Computed values

HSE06 predicts that orthorhombic Sc2NaAgTe4 (space group Ima2) has a V/N of 27.7 Å³ per atom. GAM gives cubic Ru6CoIr (space group Pm-3) a magnetic moment of 0.16 μ_B/atom. Experimentally, WSe2 (monolayer, P63/mmc) has a hole mass of 0.45 m_e (monolayer, temperature dependence of Shubnikov-de Haas oscillation amplitude). LDA predicts that hexagonal tungsten(IV) selenide (space group P-6m2) (pressure: 1 GPa) has a mh* (harmonic average over directions) of 0.834 mₑ. rVV10 predicts that SnSc6Te10 (space group R-3m) has a calculated VBM–CBM gap of 0.27 eV.